First-principles data

Task: estimate the vdW-DF result for trigonal SnVS4 in P-3m1 (remark: doubtful).
Answer: density of states N(E) averaged over approximately EF ± 0.2 eV 0.452 states/eV per atom and near-EF spin polarization 95.48 %

Task: estimate the BLYP result for cubic Ir4TiZr in F-43m (under 10 GPa).
Answer: density of states N(E) averaged over approximately EF ± 0.2 eV 1.064 states/eV per atom

Task: estimate the GGA-PBE result for rhombohedral MoV2NbS6 in R3.
Answer: density of states N(E) averaged over approximately EF ± 0.2 eV 0.620 states/eV per atom, near-EF spin polarization 17.76 % and largest single-site spin moment (m_max) 0.715 μ_B

Q: What does PW91 give for orthorhombic CuNiCo2 in Pmm2 (under biaxial strain of -3.6% in the (001) plane)?
A: The density of states N(E) averaged over approximately EF ± 0.2 eV is 1.002 states/eV per atom, the Fermi velocity averaged over the Fermi surface is 2.586 10⁵ m/s, the near-EF spin polarization is -67.51 % and the largest single-site spin moment (m_max) is 1.583 μ_B.

Task: estimate the WC result for Ta3WHfC5 in Imm2 (on the lattice of Ta3WVC5).
Answer: density of states N(E) averaged over approximately EF ± 0.2 eV 0.311 states/eV per atom

Task: estimate the r²SCAN result for Au in Fm-3m.
Answer: density of states N(E) averaged over approximately EF ± 0.2 eV 0.271 states/eV per atom, Fermi velocity averaged over the Fermi surface 14.22 10⁵ m/s, polycrystalline shear modulus in the Voigt-Reuss-Hill approximation 18.85 GPa, VRH-averaged elastic modulus E 54.35 GPa, elastic tensor component C11 171.0 GPa and elastic tensor component C12 148.6 GPa
When it is measured, the shear modulus is 27 GPa (approximate value), the Young's modulus is 80 GPa (fcc, 293 K), the C11 is 192.9 GPa (fcc, single crystal, 298 K) and the C12 is 161 GPa.

Q: What does PBE+D3 give for orthorhombic Sn3CuO4 in Pmm2 (using the CdSn3O4 cell parameters)?
A: The density of states N(E) averaged over approximately EF ± 0.2 eV is 0.206 states/eV per atom.

Q: What does r²SCAN give for Hf3Nb3C4 in P3m1 (at 5 GPa)?
A: The density of states N(E) averaged over approximately EF ± 0.2 eV is 0.427 states/eV per atom.

Q: What does LDA (VWN) give for tetragonal CuO in P4/nmm?
A: The density of states N(E) averaged over approximately EF ± 0.2 eV is 0.494 states/eV per atom and the Fermi velocity averaged over the Fermi surface is 4.815 10⁵ m/s.

Task: estimate the GGA-PBEsol result for rock-salt VC (under 20 GPa).
Answer: density of states N(E) averaged over approximately EF ± 0.2 eV 0.500 states/eV per atom and Fermi velocity averaged over the Fermi surface 5.112 10⁵ m/s

Q: What does GGA-PBE give for δ′-Ti2N in I41/amd (-3% biaxial strain in the (001) plane)?
A: The density of states N(E) averaged over approximately EF ± 0.2 eV is 0.395 states/eV per atom, the strain energy is 35.90 meV per atom and the average in-plane stress (tensile positive) is -15.99 GPa.

Task: estimate the DFT-LDA result for a free-standing 2D crystal of NbTa3S8 (under an in-plane biaxial strain of +3%).
Answer: density of states N(E) averaged over approximately EF ± 0.2 eV 0.713 states/eV per atom, strain energy 25.47 meV per atom and average in-plane stress (tensile positive) 4.400 N/m

Q: What does rev-vdW-DF2 give for FeNi in Pm-3m?
A: The density of states N(E) averaged over approximately EF ± 0.2 eV is 1.580 states/eV per atom, the Fermi velocity averaged over the Fermi surface is 2.378 10⁵ m/s, the near-EF spin polarization is -82.83 % and the largest single-site spin moment (m_max) is 2.686 μ_B.
When Fe0.5Ni0.5 (alloy, Fm-3m) is measured, the ordered moment is 2.6 μB (for Fe, neutron diffraction and magnetometry).

Q: What does GGA-PBEsol give for hexagonal MoP (under 2.5 GPa)?
A: The density of states N(E) averaged over approximately EF ± 0.2 eV is 0.376 states/eV per atom and the Fermi velocity averaged over the Fermi surface is 6.402 10⁵ m/s.

Task: estimate the GGA-PBE result for trigonal NiPdRuSi6 in P3m1.
Answer: density of states N(E) averaged over approximately EF ± 0.2 eV 0.268 states/eV per atom

Task: estimate the PBE+SOC result for monoclinic WNbGe2Si2 in Cm.
Answer: density of states N(E) averaged over approximately EF ± 0.2 eV 0.272 states/eV per atom

Task: estimate the AM05 result for rhombohedral Cu2Ni2Co in R3m.
Answer: density of states N(E) averaged over approximately EF ± 0.2 eV 0.966 states/eV per atom, near-EF spin polarization -53.08 % and largest single-site spin moment (m_max) 1.587 μ_B

Task: estimate the GGA-PBEsol result for cubic Cd2AgAu in Fm-3m (using the AuAgZn2 cell parameters).
Answer: density of states N(E) averaged over approximately EF ± 0.2 eV 0.214 states/eV per atom, Fermi velocity averaged over the Fermi surface 15.60 10⁵ m/s, polycrystalline shear modulus in the Voigt-Reuss-Hill approximation 42.05 GPa, VRH-averaged elastic modulus E 120.0 GPa, elastic tensor component C11 274.7 GPa and elastic tensor component C12 269.5 GPa

Q: What does r²SCAN give for RbFePBr in Cc (+2% uniaxial strain along [001]) (remark: doubtful)?
A: The density of states N(E) averaged over approximately EF ± 0.2 eV is 0.545 states/eV per atom.

Q: What does PW91 give for PbBi in P4/mmm?
A: The density of states N(E) averaged over approximately EF ± 0.2 eV is 0.518 states/eV per atom and the Fermi velocity averaged over the Fermi surface is 11.25 10⁵ m/s.

Task: estimate the GGA-PBE result for cubic AgZr3 in Pm-3m.
Answer: density of states N(E) averaged over approximately EF ± 0.2 eV 1.371 states/eV per atom and Fermi velocity averaged over the Fermi surface 2.691 10⁵ m/s

Task: estimate the WC result for orthorhombic SnGaCu6 in Pmm2 (remark: doubtful: the k-mesh, or the interpolation on it, may be too coarse).
Answer: density of states N(E) averaged over approximately EF ± 0.2 eV 0.282 states/eV per atom

Task: estimate the SCAN result for cubic NiMoTi2 in Fm-3m.
Answer: density of states N(E) averaged over approximately EF ± 0.2 eV 0.460 states/eV per atom and Fermi velocity averaged over the Fermi surface 3.559 10⁵ m/s

Q: What does r²SCAN give for rhombohedral NbAlCr2Se6 in R3?
A: The density of states N(E) averaged over approximately EF ± 0.2 eV is 0.247 states/eV per atom, the near-EF spin polarization is -96.74 % and the largest single-site spin moment (m_max) is 2.900 μ_B.

Q: What does WC give for B2 ZnY?
A: The density of states N(E) averaged over approximately EF ± 0.2 eV is 1.160 states/eV per atom and the Fermi velocity averaged over the Fermi surface is 2.860 10⁵ m/s.

Q: What does GGA-PBE give for hexagonal GaTi2P3 in P-6m2 (remark: doubtful)?
A: The density of states N(E) averaged over approximately EF ± 0.2 eV is 0.338 states/eV per atom.

Task: estimate the LAK result for SnAl2 in I4/mmm (on the lattice of GaAl2).
Answer: density of states N(E) averaged over approximately EF ± 0.2 eV 0.386 states/eV per atom

Task: estimate the GGA-PBEsol result for orthorhombic PdCoGe2 in Pmn21 (+3% uniaxial deformation along [100], cell otherwise fixed).
Answer: density of states N(E) averaged over approximately EF ± 0.2 eV 0.371 states/eV per atom, strain energy 6.642 meV per atom and σ (uniaxial, tension positive) 4.945 GPa

Task: estimate the GGA-PBE result for CuAl7 in P-6m2.
Answer: density of states N(E) averaged over approximately EF ± 0.2 eV 0.432 states/eV per atom

Q: What does r²SCAN give for tetragonal CuSn in P4/mmm (using the AlCu cell parameters) (remark: doubtful: it relaxed to a cell whose proportions differ from the given one's by over 8%)?
A: The density of states N(E) averaged over approximately EF ± 0.2 eV is 0.348 states/eV per atom and the Fermi velocity averaged over the Fermi surface is 14.09 10⁵ m/s.

Q: What does rev-vdW-DF2 give for orthorhombic TeCrO6 in Amm2 (remark: doubtful)?
A: The density of states N(E) averaged over approximately EF ± 0.2 eV is 0.163 states/eV per atom.

Task: estimate the GGA-PBE result for TiSi2C2Sn in P3m1.
Answer: density of states N(E) averaged over approximately EF ± 0.2 eV 0.412 states/eV per atom and largest single-site spin moment (m_max) 0.273 μ_B